Computed values

When Cd3Hg2Se5 (R3m) (+1% biaxial strain in the (10-10) plane) is calculated with DFT (PBEsol), the calculated band gap E$_{g}$ is 0.00 eV.
In the lab, In0.25Ga0.75As (alloy, F-43m) shows a band gap of 1.18 eV (film, strained on GaAs, optical measurement). When InGa$_{3}$As$_{4}$ (Pmm2) (+1% isotropic strain within the (010) plane) is calculated with hybrid DFT (HSE06), the calculated lowest direct bandgap is 0.764 eV, the strain-induced change in total energy is 2.185 meV/atom and the average in-plane stress (σ$_{xx}$ + σ$_{yy}$)/2 (tensile > 0) is 1.426 GPa.
As measured, Cs2HgSe2 (Pbam) has an optical gap of 3.0 eV (at an unstated temperature, by diffuse reflectance, on a powder). When Cs$_{2}$HgSe$_{2}$ (I4/mmm) is calculated with evGW@r2SCAN, the calculated band gap E$_{g}$ is 4.14 eV.
When YZrTaO6 (P42nm) is calculated with DFT (r2SCAN), the harmonic average of the effective mass of holes over crystal directions is 2.294 m0.